wurtzite AlSb was studied in HSE06, where its calculated band gap equals 1.6 eV. Experimentally, AlSb (F-43m) has a band gap of 1.65 eV (300 K). MgBa2O2I2 (I4/mmm, no. 139) was studied in LAK, where its calculated band gap equals 4.0 eV. ordered Si0.5Sn0.5 (P-6m2, no. 187) was studied in r²SCAN, where its calculated band gap equals 0.4 eV. PoCl (C2/m) (+0.75% biaxial strain in the (001) plane) was studied in r2SCAN+rVV10, where its calculated band gap equals 0.6 eV. Within HSE06, ScCsGeBr3Cl3 (P1, no. 1) (same cell size and shape as RbScGeBr3Cl3) is found to have a calculated band gap of 4.0 eV. In2Ga3AlSb6 (indium gallium aluminum antimonide) (Pmm2, no. 25) was studied in HISS, where its calculated band gap equals 0.9 eV. La2AgCu intermetallic (Amm2, no. 38) was studied in r2SCAN+rVV10, where its calculated band gap equals 0.0 eV. ordered Cd0.25Zn0.75O (P-4m2, no. 115) (-0.5% uniaxial strain parallel to [001]) was studied in r²SCAN, where its calculated band gap equals 0.7 eV. In experiments on Cd0.25Zn0.75O (alloy, P63mc), the band gap is 2.46 eV (film, near-band-edge luminescence).